Computed values

DFT (PBEsol) predicts that GeSiC2 [P-4m2] (remark: without LO-TO splitting) has a highest-frequency Γ mode without LO–TO splitting of 778 cm⁻¹.
DFT (PBEsol) predicts that zincblende SiC ([110] axis strained uniaxially by +1.6%) (remark: without LO-TO splitting) has a highest-frequency Γ mode without LO–TO splitting of 788 cm⁻¹. Experimentally, unstrained SiC (3C (zinc blende), F-43m) has a highest zone-centre phonon of 797.5 cm⁻¹ (292 K, FTIR reflectance).
DFT (PBEsol) gives wurtzite ZnO (remark: without LO-TO splitting) a highest-frequency Γ mode without LO–TO splitting of 532 cm⁻¹. Experiment gives ZnO (P63mc) a highest zone-centre phonon of 551.7 cm⁻¹ (single crystal, 10 K, inelastic neutron scattering).
DFT (PBEsol) gives AgCuSn intermetallic [F-43m] (remark: without LO-TO splitting) a highest-frequency Γ mode without LO–TO splitting of 189 cm⁻¹.